- rubidium chlorate (R3m): r2SCAN+D4 (remark: the highest of several in any direction) ωLO(q → 0) 1023 cm-1
- Tl4Nb2S11 (P-1), on the r2SCAN+rVV10 structure: G0W0 and the Bethe-Salpeter equation, for the lowest exciton, which may be dark or indirect calculated Eg,opt 1.81 eV
- Nb2CAs MAX phase (P63/mmc): OFR2 formation energy from the elements -0.76 eV per atom
- europium oxysulfate (C2/c): HSE06+D3 net spin moment 1.33 μ_B/atom
- zirconium trichloride (P6₃/mcm): optB86b-vdW net spin moment 0.00 μ_B/atom
- GdPdBi (F-43m): vdW-DF3-opt2 V/N 25.3 A^3/atom
- cesium sodium bismuth chloride (Fm-3m), at the r2SCAN+rVV10 geometry: DD-RSH-CAM with spin-orbit coupling calculated bandgap 5.30 eV [lab value: optical gap = 3.42 eV (UV-vis absorption)]
- Fe₂LuO₄ (R-3m): LAK spin moment per Fe atom 3.63 Bohr magnetons
- Bi12GeO20 (I23): GGA-PBEsol (remark: of the electrons alone, at long wavelengths) real part of the refractive index 2.55, birefringence 0.000 [lab value: refractive index = 2.55]
- zabuyelite (lithium carbonate): HSEsol V/N 9.5 A^3/atom [lab value: volume = 9.88 Å³/atom (diffraction)]
- antimony selenoiodide (Pnma): GGA-PBEsol (remark: the highest polar mode's) TO(Γ) frequency 207 cm-1
- C15 ZrFe2 (Fd-3m): r²SCAN spin moment per Fe atom 2.52 Bohr magnetons [lab value: ordered moment = 2.11 μB (single crystal, for Fe, 4.2 K, polarized and unpolarized neutron diffraction)]
- hcp yttrium (P6₃/mmc): r²SCAN elastic stiffness coefficient c33 82.5 GPa, elastic stiffness coefficient c44 27.2 GPa, elastic stiffness coefficient c66 27.0 GPa [lab value: C33 = 76.9 GPa, C44 = 24.3 GPa (single crystal), C66 = 24.7 GPa]
- nickel: r2SCAN+rVV10 shear modulus (isotropic average) 113 GPa, Young's modulus (isotropic average) 290 GPa, Poisson's ratio of a randomly oriented polycrystal 0.288, elastic stiffness coefficient c11 322 GPa, elastic stiffness coefficient c12 180 GPa, elastic stiffness coefficient c13 180 GPa [lab value: shear modulus = 76 GPa (typical value), Young's modulus = 200 GPa (fcc, 298 K), Poisson's ratio = 0.31 (polycrystal, 295 K), C11 = 248.1 GPa (single crystal, 300 K), C12 = 150 GPa (fcc, single crystal, 300 K)]
- L12 Al₃Li: r²SCAN unit cell dimension a 4.000 Å [lab value: a = 4.01 Å (δ' (L1_2), precipitate in Al-Li alloys)]
- Heusler MnCo₂Ge: BLYP spin moment per Co atom 1.02 Bohr magnetons, spin moment per Mn atom 3.02 Bohr magnetons [lab value: ordered moment = 0.93 μB (for Co, XMCD), ordered moment = 3.25 μB (for Mn, XMCD)]